## monoclinic Ca₂BiTaO₆ in P2₁/c, no. 14
PBE results
volume: 14.4 Å3/atom

## orthorhombic SnSi₅Ge₆ in Pmm2, no. 25, -1.5% uniaxial strain along [010]
SevenNet-0 (machine-learned potential) results
volume: 22.8 Å3/atom

## orthorhombic GaAlAsBi in Pmm2, no. 25, +1% uniaxial strain along [001]
r2SCAN results
volume: 27.3 Å3/atom

## monoclinic AsAl₂BN₄ in Pm, no. 6, -0.75% biaxial strain in the (001) plane
PBE results
volume: 9.7 Å3/atom

## wurtzite AlN in P63mc
MEAM (force field) results
volume: 10.4 Å3/atom
experiment: volume = 10.43 Å³/atom (diffraction)

## TiHfN2 in P-6m2
PBE results
volume: 12.7 Å3/atom

## cubic rubidium hexafluoromanganate(IV) in Fm3̄m, no. 225, +0.8% biaxial strain in the (111) plane
PBEsol results
volume: 17.0 Å3/atom
experiment: unstrained Rb2MnF6 (Fm-3m): volume = 16.64 Å³/atom (diffraction)

## rhombohedral CdHgAsBr in R3m, no. 160
r2SCAN results
volume: 31.7 Å3/atom

## Ni4TiZrSi4 in Cmmm
PBEsol results
volume: 13.1 Å3/atom

## hexagonal LaAg₂ in P6/mmm, no. 191
MS2 results
volume: 23.9 Å3/atom

## trigonal Cu₂GaAlO₄ in P3̄m1, no. 164, +0.5% uniaxial strain along [11-20]
SevenNet-0 (machine-learned potential) results
volume: 10.8 Å3/atom

## Ge3Si3N8 in P-6, +0.8% biaxial strain in the (0001) plane
PBEsol results
volume: 11.5 Å3/atom

## orthorhombic ordered Sn₀.₂₅Ge₀.₆₂₅Si₀.₁₂₅ in Ama2, no. 40
PBE+D3 results
volume: 26.6 Å3/atom

## tetragonal Cs₂LiInBr₆ in P4/mmm, no. 123, P4/mmm order with 67% unlike pairs
PBE results
volume: 34.8 Å3/atom

## GaAlNAs in P3m1, -0.8% biaxial strain in the (0001) plane
PET-MAD-S 1.6 (machine-learned potential) results
volume: 15.9 Å3/atom

## monoclinic ordered Hf₀.₅Ti₀.₅O₂ in P2₁/m, no. 11
MACE-MPA-0 (machine-learned potential) results
volume: 11.9 Å3/atom

## trigonal TaZrCN in P3m1, no. 156, -1.2% uniaxial strain along [1-100]
PBEsol results
volume: 11.6 Å3/atom

## SnGe9 in Imm2, -2% biaxial strain in the (100) plane
MACE-MPA-0 (machine-learned potential) results
volume: 23.8 Å3/atom

## trigonal TiSeS in P3̄m1, no. 164, +0.8% uniaxial strain along [11-20]
GFN1-xTB (tight binding) results
remark: doubtful: it relaxed to a cell whose proportions differ from the given one's by over 8%
volume: 18.3 Å3/atom

## wurtzite cadmium sulfide in P6₃mc, no. 186, +2% biaxial strain in the (10-10) plane
vdW-DF-cx results
volume: 25.7 Å3/atom
experiment: unstrained CdS (P63mc): volume = 25.12 Å³/atom (diffraction)

## hexagonal RePt₉ in P6̄m2, no. 187
PBEsol results
volume: 15.1 Å3/atom

## ThTi2O6 in C2/c, +0.5% uniaxial strain along [010]
PBEsol results
volume: 12.0 Å3/atom
experiment: unstrained ThTi2O6 (C2/c): volume = 12.07 Å³/atom (diffraction)

## tetragonal V₂O₂Te in I4₁md, no. 109, at 5 GPa
MACE-MPA-0 (machine-learned potential) results
volume: 17.3 Å3/atom

## trigonal AuCuSn₂ in P3̄m1, no. 164, +1.5% uniaxial strain along [1-100]
PBE results
volume: 21.5 Å3/atom